HSE06@PBE predicts that Al1 Ga3 O6 (space group #146) (biaxially strained by -1% in the (0001) plane) has a calculated direct band gap of 4.994 eV. Measurements on Al0.5Ga1.5O3 (alloy, monoclinic beta, C2/m) find a band gap of 5.15 eV (film, XPS energy loss onset).

DFT (PBEsol) predicts that CuAu-ordered Ga$_2$AsP (biaxially strained by -1.5% in the (001) plane) has a cell volume per atom of 21.0 Å^3/atom.

hybrid DFT (HSE06) predicts that Ce2 Ni1 O6 Zr1 (space group #225) has a largest atomic spin magnetic moment of 1.689 Bohr magnetons.

rVV10 gives WMo3S12 (space group Pm) an electron effective mass m* of 2.16 m₀.